compound  space group  lab value  method  result
BaSrSbCl  Pnma  -  r2SCAN+rVV10  magnetic moment 0.00 μB/atom
Lu4Os3Ga5  Amm2  -  GGA-PBE  formation enthalpy -0.49 eV atom⁻¹
Rh5Sn3  P6_3/mcm  -  GGA-PBE  mass density 10.04 g cm⁻³; energy above the lowest-energy combination of other phases 110 meV atom⁻¹; crystal binding energy relative to isolated atoms 5.03 eV atom⁻¹; density of states at the Fermi level 0.80 per eV per atom
Na3SmBr6  R-3  -  r2SCAN+rVV10  cell volume per atom 30.9 Å³/atom
nickeline (nickel monoarsenide)  -  -  PBEsol+DMFT at 600 K with a fixed double counting  magnetic-ion share of the DMFT DOS at the gap edge where that share is smaller (0 if gapless or if a wide band sets the gap) 0.0 %
LiBaAgS2  P4/nmm  -  HSE06  cell volume per atom 21.5 Å³/atom
LaPtP  P63/mmc  -  HSE06  computed VBM–CBM gap 0.00 eV
A-site-ordered perovskite EuCu3Fe4O12  -  volume 10.02 Å³/atom (100 K, diffraction)  r²SCAN  cell volume per atom 9.7 Å³/atom